SevenNet-0 (machine-learned potential) run on ordered Al0.5In1.5CO (space group P3m1, #156) finished: mean atomic volume = 15.8 Å^3/atom
PBE run on ordered Ta0.5Nb0.5WS4, chlorine replacing sulfur (ClS) (next to 1 Nb, 1 Ta and 1 W) in a sheet, 1 in 24 finished: a = 6.545 angstrom, b-axis lattice constant = 11.37 angstrom, thickness excluding van der Waals radii = 3.224 angstrom, average of the 3 shortest interatomic distances from the doping site = 2.529 angstrom, relative change in area per atom = -0.123 %
PBE run on Zr2S2TeSe, sheet (remark: doubtful) finished: electron work function = 4.99 eV
LDA run on AlYN2 (11-20) surface (space group R3m, #160), 5.1 Å film finished: ionization energy = 3.82 eV
PBE+D4 run on ordered InAl0.5Ga0.5O3 (space group R3, #146) (remark: doubtful: it includes the strain energy of another functional's geometry) finished: alloy formation enthalpy from the R32 parent compounds InAlO3 and InGaO3 = -1.809 meV/atom
r²SCAN run on fcc Ni (1 1 1) surface, 8.1 Å film finished: net magnetization = 0.77 μ_B/atom
HSE06@PBE run on Ga2S3 (11-20) surface (space group R-3, #148), 6.2 Å film (remark: doubtful: the cells may differ in a second way, such as a distortion that only some of them made, so their differences needn't come from the stated change) finished: calculated band-gap energy = 3.29 eV; vs observed: bulk Ga2S3 (α): optical gap 3.42 eV (77 K)
PBE+D3(BJ) run on ordered W0.5Mo0.5Se2 (space group P-3m1, #164) finished: a = 3.276 angstrom, lattice constant c = 25.48 angstrom
PBE run on Ge7Si5 (space group Cm, #8), phosphorus replacing silicon (PSi) (site 1 of 5), 20% P finished: a = 17.00 angstrom, b-axis lattice constant = 4.011 angstrom, lattice constant c = 8.082 angstrom, average of the 4 shortest interatomic distances from the doping site = 2.403 angstrom, volume change per atom = -0.327 %
r2SCAN+D4 run on ordered GaSe0.5S0.5 (space group P3m1, #156), ultrathin sheet, 1 layer (remark: doubtful) finished: ionization energy = 6.45 eV
PBE+D3 run on Te-I, neutral vacancy (VTe), 27-atom cell, from the pure elements (remark: doubtful: the k-mesh, or the interpolation on it, may be too coarse) finished: E_form = 0.81 eV; vs observed: Te (P3121): vacancy formation energy 0.8 eV (single crystal, approximate, from quenched-in acceptor concentration attributed to vacancies, quenching)
PET-OMat-S (machine-learned potential) run on NiPdSeTe (space group P3m1, #156) finished: bulk modulus = 101 GPa
PET-OMat-S+D3(BJ) (machine-learned potential) run on NiClI (space group R3m, #160) (remark: without LO-TO splitting) finished: maximum zone-center phonon frequency (no LO-TO splitting) = 238 1/cm
LDA run on B27-TiB (0 0 1) surface, 6.8 Å film finished: electron work function = 3.49 eV
PET-MAD-S 1.6+D3(BJ) (machine-learned potential) run on wurtzite ZnSe (space group P63mc, #186) finished: mean atomic volume = 22.4 Å^3/atom; vs observed: volume 22.39 Å³/atom (diffraction)
revPBE run on GeSe, Sb substituting for Ge in a sheet, 1 in 16 (remark: doubtful: it includes the strain energy of another functional's geometry) finished: energy of substitution = 0.98 eV
PET-OMAD-S+D3(BJ) (machine-learned potential) run on SbBr3 (space group R-3, #148), ultrathin sheet, 3 layers finished: cleavage energy Ecl = 0.30 J/m^2
PBE run on rock-salt HfN (0 0 1) surface, 6.8 Å film finished: electron work function = 2.34 eV; vs observed: HfN (Fm-3m): work function 3.7 eV
PBE run on Al2CuCo (1 1 0) surface (space group P4/mmm, #123), 6.1 Å film finished: density of states within about 0.2 eV of the Fermi energy = 0.665 states/eV per atom
PBEsol run on CSi3 (space group P3m1) finished: density of states within about 0.4 eV of the Fermi energy = 0.236 states/eV per atom
PBEsol run on Ruddlesden–Popper Nb2SrLi2O7 (space group Cmcm, #63) finished: electron band mass = 0.45 m_0
r²SCAN run on MoW2GeSi5 (0 1 0) surface (space group Cm, #8), 4.6 Å film finished: average distance from each atom to its closest neighbor = 2.532 angstrom, slab thickness d between the centres of the outermost atoms = 3.192 angstrom, minimum nearest-neighbour distance = 2.450 angstrom
PBE run on rhombohedral GeTe (11-20) surface, 6.3 Å film finished: EA = 4.32 eV; vs observed: GeTe (R3m): electron affinity 4.2 eV (2e+20 carriers per cm³, from Al-Al2O3-GeTe junction, tunnelling)
MACE-MPA-0 (machine-learned potential) run on Ti3Nb (space group Fm-3m) finished: mean atomic volume = 17.3 Å^3/atom
r²SCAN run on CdI2-type PtSe2, ultrathin sheet, 2 layers (remark: doubtful: it includes the strain energy of another functional's geometry) finished: cleavage energy Ecl = -0.08 J/m^2
MEAM (force field) run on rock-salt TiN (0 0 1) surface, 10.5 Å film finished: γ_surf = 1.77 J/m^2
LAK run on In4Te3S, sheet (remark: doubtful: it includes the strain energy of another functional's geometry) finished: formation enthalpy = -0.54 eV per atom
PBE run on Al2Li3Pd3 (space group Pmm2, #25) finished: a = 4.263 angstrom, b-axis lattice constant = 5.628 angstrom, lattice constant c = 4.792 angstrom
MACE-MPA-0 (machine-learned potential) run on FeS (space group P4/nmm, #129), ultrathin sheet, 1 layer (remark: doubtful: it includes the strain energy of another functional's geometry) finished: formation enthalpy = -0.52 eV per atom
r²SCAN run on C15 Ir2Y, neutral hydrogen interstitial (H(i)), 24-atom cell, Y-rich finished: E_form = 0.37 eV
PBEsol run on beta-Ge3N4 (space group P63/m, #176), neutral germanium self-interstitial (Ge(i)), 28-atom cell, Ge-rich finished: E_form = 4.50 eV
PBEsol run on Ca2Pd2Ge (space group Fdd2), (100) surface, 7.4 Å film finished: density of states within about 0.2 eV of the Fermi energy = 0.658 states/eV per atom